Simulation summary

| compound | space group | case | expt. | functional | remark | result |
|---|---|---|---|---|---|---|
| NiCo2PtSi4 | Pm | - | - | LDA | doubtful: it includes the strain energy of another functional's geometry | formation energy per atom -0.65 eV per atom |
| W2VN3 | Amm2 | +4.5% shear strain between [010] and [100] | - | PET-MAD-S 1.6 (machine-learned potential) | - | total energy per atom referenced to zero strain 8.558 meV per atom; shear component of the stress tensor 6.257 GPa |
| B2 MgLu | Pm-3m | - | volume = 25.89 Å³/atom (diffraction) | r2SCAN | - | volume per atom 25.7 Å^3/atom |
| Sn2C3Si3 | P3m1 | - | - | PBE | doubtful | N(E) within ~0.2 eV of EF 0.063 states/eV per atom |
| 14H-SiC | - | +1.6% uniaxial strain along [1-100] | - | PET-OMat-S (machine-learned potential) | - | total energy per atom referenced to zero strain 3.692 meV per atom; tension-positive uniaxial stress 7.054 GPa |
| GaIn3Se3S | P3m1 | +3% biaxial strain in the (0001) plane | - | PBE+D3(BJ) | - | a-axis length 4.047 Å; length of lattice vector c 15.92 Å; mass per unit volume 5.025 g/cm³; average distance from each atom to its closest neighbor 2.614 Å; shortest In–X distance (X in the first shell) 2.572 Å; maximum distance from In to its first-shell neighbors 2.794 Å |
| Zr12MnCoTe4 | P-62m | +3% biaxial strain in the (0001) plane | - | LDA | - | εzz (z normal to the (0001) plane) -2.274 % |
| AlGaInSb3 | P3m1 | - | - | r2SCAN | doubtful: it includes the strain energy of another functional's geometry | formation energy per atom -0.24 eV per atom |
| Zn2GeSiN4 | Pc | +1.5% biaxial strain in the (010) plane | - | HSE06@PBE | - | calculated Eg 3.98 eV |
| wurtzite InAs | P63mc | -1.2% biaxial strain in the (11-20) plane | unstrained InAs (F-43m): volume = 27.79 Å³/atom (diffraction) | GFN1-xTB (tight binding) | - | volume per atom 27.8 Å^3/atom |
| zincblende NaCl | - | - | NaCl (phase not stated): formation enthalpy = -411 kJ/mol (standard enthalpy) | PBE | - | formation energy per atom -1.77 eV per atom |
| NbTaSc2O8 | C2 | - | - | MACE-MPA-0 (machine-learned potential) | - | lowest zone-centre optic mode frequency (negative when imaginary) 110.7 cm⁻¹ |